Formula, Space group, Case, observed, Theory, Volume per atom [Å³/atom]
In4As3Sb, I-42m, -, -, GFN1-xTB (tight binding), 29.7
intermetallic YScCu2, Fm-3m, -, -, PBEsol, 18.4
GaAl3As4, P-43m, -, -, PET-OMAD-S (machine-learned potential), 22.9
rhombohedral germanium telluride, -, at 1 GPa, GeTe (Fm-3m) at ambient pressure: volume 26.81 Å³/atom (diffraction), SCAN, 26.0
Zn2SeTe, P-4m2, at 2 GPa, -, Stillinger-Weber (force field), 25.0
intermetallic WRu2Al, Fm-3m, -, -, PBEsol, 14.0
ZrTaCN, P3m1, -, -, PET-OMat-S (machine-learned potential), 11.7
yttrium scandium aluminum nitride (YScAlN3), P3m1, -3% biaxial strain in the (0001) plane, -, SevenNet-l3i5 (machine-learned potential), 11.1